DFT results

crystal; symmetry; system; expt.; method; remark; result
In2GaAlS6; P-6m2; -; -; DFT-PBEsol; without LO-TO splitting; highest optical phonon frequency at Γ 443 cm^-1
CaMg2Sb2; P-3m1, No. 164; -; volume = 28.51 Å³/atom (diffraction); DFT (LDA); -; V/N 27 Å³/atom
cesium lead tribromide; Amm2, No. 38; -; -; DFT-PBEsol; doubtful; E − E(Pnma) 9.94 meV/atom
K3BrI2; P4/mmm, No. 123; -; -; DFT-PBEsol; -; "reciprocal of the direction-averaged inverse hole effective mass 0.814 m_0; G_H 6.89 GPa; VRH-averaged elastic modulus E 18.05 GPa; elastic stiffness coefficient c11 38.47 GPa; elastic stiffness coefficient c12 4.25 GPa"
cesium chloroplatinate; Fm-3m, No. 225; +1.5% uniaxial strain along [001], other dimensions held; -; SevenNet-l3i5 (machine-learned potential); -; "E_strained − E_unstrained 0.314 meV/atom; σ (uniaxial, tension positive) 0.203 GPa"
Ru3Rh; R-3m, No. 166; -; -; DFT-PBE; -; "unit cell dimension a 2.696 Å; c-axis length 26.44 Å; theoretical density 12.15 g cm⁻³; average distance from each atom to its closest neighbor 2.680 Å"
rock-salt NaBr; Fm-3m; -; density = 3.205 g/cm³ (rock salt, 295 K, X-ray density), a = 5.96 Å (rock-salt (B1), 298 K); DFT-PBEsol; -; "theoretical density 3.277 g cm⁻³; average distance from each atom to its closest neighbor 2.965 Å; unit cell dimension a 5.930 Å; Br-site bond length averaged over the 6 nearest neighbours 2.965 Å"
InGaAl2N4; Cm, No. 8; -; -; DFT-PBE; -; reciprocal of the direction-averaged inverse hole effective mass 0.534 m_0
Fe2Te3O8; C2/c, No. 15; -; -; DFT-r2SCAN; -; largest local spin magnetic moment μ_spin 3.640 μB
27R-SiC; R3m; -2.4% uniaxial strain along [1-100]; unstrained SiC (4H, P63mc): hole mass = 1 m_e (density-of-states); GFN1-xTB (tight binding); -; reciprocal of the direction-averaged inverse hole effective mass 1.043 m_0
GeSiO4; C2221; -1% uniaxial strain along [001]; -; GLLB-SC; -; reciprocal of the direction-averaged inverse hole effective mass 2.639 m_0
titanium mononitride; -; -; -; WC; -; "DOS within ~0.2 eV of E_F 0.422 states/eV per atom; Fermi-surface average of v_F 7.066 10⁵ m/s"
GeIn2S2Te2; Imm2, No. 44; on the lattice of GeSb2S2Te2; -; DFT-r2SCAN; -; DOS within ~0.2 eV of E_F 0.265 states/eV per atom
niobium metal; -; at 3 GPa; Nb (Im-3m) at ambient pressure: volume = 18.07 Å³/atom (diffraction); MACE-MPA-0 (machine-learned potential); -; V/N 18 Å³/atom
silicon; -; two-dimensional (2D) nanosheet; -; GFN1-xTB (tight binding); -; mean in-plane stiffness (2D Young's modulus) 56.90 N/m
Sr6N2BiAs; Fm-3m, No. 225; -; -; PBEsol+D3(BJ); -; V/N 26 Å³/atom
GaAl4As5; Cm, No. 8; -3% uniaxial strain along [001]; -; DFT-r2SCAN; -; V/N 22 Å³/atom
Mg2STe; P3m1, No. 156; -1% biaxial strain in the (0001) plane; -; DFT-PBEsol; without LO-TO splitting; highest optical phonon frequency at Γ 366 cm^-1
YCr4Ni3O12; Im-3; -; -; PBE+U; -; V/N 10 Å³/atom
AlBAs2; Cm, No. 8; -; -; DFT-PBEsol; -; "theoretical density 4.148 g cm⁻³; average distance from each atom to its closest neighbor 2.145 Å; unit cell dimension a 14.69 Å; length of lattice vector b 3.438 Å; c-axis length 10.73 Å; conventional-cell β 123.7 deg"
In4AsPN2; P-42m; -; -; PET-OMAD-S (machine-learned potential); -; "G_H 36.94 GPa; VRH-averaged elastic modulus E 96.63 GPa; elastic stiffness coefficient c11 121.7 GPa; elastic stiffness coefficient c12 70.42 GPa; elastic stiffness coefficient c13 63.07 GPa; elastic stiffness coefficient c33 118.5 GPa"
CoCu2; Fm-3m, No. 225; -; -; DFT-PBEsol; -; enthalpy of formation 0.7 eV atom⁻¹
SnNbMoSe6; P3m1, No. 156; at 4 GPa; -; vdW-DF-cx; -; DOS within ~0.2 eV of E_F 0.408 states/eV per atom
α-quartz silicon dioxide; -; -; -; DFT-PBEsol; -; E − E(Ima2) -2.81 meV/atom
Li2TaNbO6; R-3, No. 148; +0.8% biaxial strain in the (0001) plane; -; DFT-PBEsol; -; "unit cell dimension a 5.207 Å; c-axis length 13.65 Å; theoretical density 5.965 g cm⁻³; average distance from each atom to its closest neighbor 1.989 Å; distance from lithium to the closest atom in its first coordination shell 2.014 Å; d_max from Li to its first coordination shell 2.014 Å"
lanthanum oxyselenide; P-3m1, No. 164; +0.5% biaxial strain in the (10-10) plane; -; DFT-PBEsol; -; "lowest zone-center optical phonon frequency (negative if imaginary) 103.2 cm^-1; mean clamped-ion dielectric constant 5.737; polarization-averaged long-wavelength refractive index 2.395"
Bi5AsSe3Te3; P3m1, No. 156; -; -; rVV10; without LO-TO splitting; highest optical phonon frequency at Γ 171 cm^-1
HfV4C2N3; R3m; at 8 GPa; -; CHGNet 0.3.0 (machine-learned potential); -; V/N 9 Å³/atom
Sr2HfTiO6; Pmm2, No. 25; +3% shear strain between [010] and [100]; -; SCAN; -; m_e* 1.56 m_0
TaVS5; I4mm, No. 107; -; -; DFT-PBE; -; "theoretical density 2.919 g cm⁻³; average distance from each atom to its closest neighbor 2.236 Å; unit cell dimension a 6.320 Å; c-axis length 11.17 Å; V-site bond length averaged over the 5 nearest neighbours 2.240 Å"
ScGaN2; P4/mmm, No. 123; +1% biaxial strain in the (100) plane; -; PET-OMAD-S (machine-learned potential); -; "E_strained − E_unstrained 3.245 meV/atom; mean in-plane stress σ_∥ (positive = tensile) 4.960 GPa"
cubic perovskite lanthanum cobalt oxide; -; at 5 GPa; LaCoO3 (phase not stated): saturation moment per atom = 0.14 μB (film, 10 K, epitaxially strained on LSAT(111)); r2SCAN+rVV10; doubtful; total magnetic moment per atom 0.3 Bohr magnetons per atom